Benchmark for quadruple perovskite CaCu3V4O12

Lattice constant a
- expt.: 7.285 Å (diffraction)
- expt.: 7.281 Å (polycrystal)
- calculated, DFT-PBE: 7.327 Å

Volume
- expt.: 9.66 Å³/atom (diffraction)
- calculated, PET-OMat-S (machine-learned potential): 10.1 Å³/atom
- calculated, DFT-PBE: 9.8 Å³/atom
- calculated, DFT-r2SCAN: 9.58 Å³/atom